DFT results

## Co9PtNi2 (P4/mmm), +3% biaxial strain in the (001) plane
EAM (force field) results
average volume per atom: 11.5 Å^3/atom

## Sn3S2Se4 (P-3m1), P-3m1 order with 33% unlike pairs
PBE+D3(BJ) results
calculated density: 5.558 g/cm^3
average nearest-neighbour interatomic distance: 2.668 angstrom
lattice parameter a: 3.778 angstrom
unit-cell edge length c: 17.79 angstrom

## ordered Hf0.5Zr0.5N (P4/mmm, #123), +2% strain applied along the [100] axis
PBEsol results
remark: without LO-TO splitting
top zone-centre optical mode: 524 cm^-1

## GeO2 (P6_422, #181)
PBEsol results
average volume per atom: 16.7 Å^3/atom
experiment: GeO2 (P42/mnm): volume 9.26 Å³/atom (diffraction)

## CoAuFeGe2 (Pmma, #51)
PBE results
maximum site-projected spin moment: 2.210 Bohr magnetons

## ordered Al0.5Ga1.5O3 (Cm, #8)
PBE results
theoretical energy gap: 2.62 eV
experiment: Al0.5Ga1.5O3 (alloy, monoclinic beta, C2/m): band gap 5.15 eV (film, XPS energy loss onset)

## Cs2Ni3CrF12 (R-3m, #166)
PBE+U results
ΔE_f: -2.64 eV/atom

## VN (P6_3mc, #186)
PET-OMat-S (machine-learned potential) results
structural energy difference relative to the P63/mmc form: 309.5 meV per atom